compound  space group  system  expt.  theory  remark  result
Mg6Te5Se  C2/m  shear strain of +1.2% between the [001] and [010] directions  -  HSE06  doubtful  hole mass (harmonic mean over directions) 0.343 m_e
TlYbF3  Pm-3m  -  -  PBEsol  -  lowest optical phonon at the zone centre (negative if imaginary) -41.25 cm⁻¹; onset of strong absorption (10 per μm) 4.483 eV; reflectance at 589 nm 9.343 %; refractive index at 589 nm 1.881; extinction coefficient at 589 nm 0.000; refractive index at 193 nm 2.069
Au3PdIn2  P3m1  -  -  optB88-vdW  -  density of states within about 0.2 eV of the Fermi level 0.302 states/eV per atom
NiCo6Ge  P-6m2  -1.5% equibiaxial strain in (0001)  -  LDA  -  net magnetic moment 1.1 μB per atom
rock-salt calcia  -  -1.2% equibiaxial strain in (110)  unstrained CaO (Fm-3m): volume = 13.95 Å³/atom (298 K, diffraction)  HSE06  -  volume 14 Å³ per atom
HfNbS3Te  P3m1  -  -  PBEsol+DMFT  -  largest lasting moment of a d shell in the paramagnet 0.271 μB; largest instantaneous moment of a d shell 1.692 μB; mass enhancement of the quasiparticles 1.167
tetragonal caesium superoxide  -  +1.2% equibiaxial strain in (001)  -  PBEsol  -  lowest optical phonon at the zone centre (negative if imaginary) 118.1 cm⁻¹
NbMoS4  -  two-dimensional structure, +1% equibiaxial in-plane strain  -  r²SCAN  -  density of states within about 0.2 eV of the Fermi level 0.418 states/eV per atom; energy relative to the unstrained cell 2.842 meV/atom; mean in-plane stress, positive in tension 1.549 N/m